* LiGaO2 in I-42d: DFT-PBEsol volume per atom 10.8 A^3/atom; vs measured: LiGaO2 (Pna21): volume = 10.75 Å³/atom (diffraction)